Simulation summary

[DFT (PBE)] rhombohedral lutetium yttrium phosphide Lu3Y2P4 in R-3m, no. 166: magnetization M = 0.00 μB/atom
[DFT (PBE)] trigonal cesium silver selenide CsAg3Se2 in P-3m1, no. 164: mean atomic volume = 36.1 Å³/atom; vs lab value: CsAg3Se2 (C2/m): volume = 26.02 Å³/atom (diffraction)
[DFT (r2SCAN)] orthorhombic cesium magnesium zinc phosphide CsMg2Zn2P3 in Pmmm, no. 47: magnetization M = 0.00 μB/atom
[DFT (r2SCAN)] tetragonal nickel gallium silicide Ni2GaSi3 in P-4m2, no. 115: magnetization M = 0.00 μB/atom
[r2SCAN+U] Cd3Mn2O5 in C2/m: mean atomic volume = 12.2 Å³/atom
[DFT (r2SCAN)] tetragonal rhodium palladium hydride RhPd2H5 in I-4m2, no. 119: magnetization M = 0.00 μB/atom
[hybrid DFT (HSE06)] orthorhombic Br1 Ir1 Te2 in Cmcm, no. 63: computed Eg^dir = 1.36 eV
[r2SCAN+rVV10] rhombohedral Cl1 Hf3 N3 Se1 in R-3m, no. 166: computed energy gap = 1.18 eV
[r2SCAN+U+rVV10] TlMnHI2 in P4/mmm: mean atomic volume = 27.3 Å³/atom
[hybrid DFT (HSE06)] monoclinic Bi2 O3 Se2 Sr2 in C2, no. 5: computed Eg^dir = 2.19 eV
[DFT (PBE)] Ge3As4O12 in P-43m: formation energy from the elements = -1.29 eV atom⁻¹
[DFT (r2SCAN)] orthorhombic thallium silver copper selenide TlAg4CuSe3 in Aem2, no. 39: computed energy gap = 0.07 eV
[r2SCAN+rVV10] tetragonal Br2 Ca2 Cu1 O2 in I4/mmm, no. 139: calculated density = 4.38 g/cm³, decomposition energy (negative if stable) = -17 meV atom⁻¹, crystal binding energy relative to isolated atoms = 4.66 eV atom⁻¹
[DFT (r2SCAN)] monoclinic RbOH (rubidium hydroxide) in P2_1/m, no. 11: formation energy from the elements = -1.39 eV atom⁻¹; vs lab value: formation enthalpy = -419 kJ/mol (298 K)
[r2SCAN+rVV10] orthorhombic Ba2CaBi2 intermetallic in Cmc2_1, no. 36: computed energy gap = 1.17 eV
[DFT (r2SCAN)] Ca3Au in Pnma: mean atomic volume = 32.9 Å³/atom; vs lab value: volume = 33.03 Å³/atom (diffraction)
[DFT (r2SCAN)] tetragonal B2 C3 Ni1 Y4 in P4/nmm, no. 129, treated as non-magnetic: mean atomic volume = 15.2 Å³/atom
[DFT (r2SCAN)] trigonal N2 S4 Sc3 Zr3 in P3m1, no. 156: bulk modulus K = 152 GPa
[HSEsol] tetragonal CsAuBr3 perovskite in I4/mmm, no. 139: formation energy from the elements = -0.98 eV atom⁻¹
[DFT (PBE)] Ba2LuOsO6 in Fm-3m: calculated density = 8.38 g/cm³, decomposition energy (negative if stable) = -55 meV atom⁻¹, crystal binding energy relative to isolated atoms = 5.99 eV atom⁻¹
[DFT (PBE)] cubic V3Be intermetallic in Pm-3n, no. 223: calculated density = 5.48 g/cm³, crystal binding energy relative to isolated atoms = 4.97 eV atom⁻¹, density of states at the Fermi energy = 1.38 per eV per atom
[DFT (PBEsol)] tetragonal Ge1 Te1 Zr1 in P4/nmm, no. 129: mean atomic volume = 21.1 Å³/atom; vs lab value: volume = 21.42 Å³/atom (diffraction)
[DFT (PBEsol)] tetragonal Ge1 In2 Na2 S6 in I-42d, no. 122, compare: mixture: volume calculated with the PBEsol functional = 26.28 Å³/atom, PBEsol formation energy = -0.722 eV atom⁻¹; vs lab value: Ge1 In2 Na2 S6 (Cc): volume = 25.07 Å³/atom (293 K, diffraction)
[DFT (r2SCAN)] TiS in R-3m: mean atomic volume = 15.8 Å³/atom; vs lab value: TiS (P63/mmc): volume = 15.18 Å³/atom (diffraction)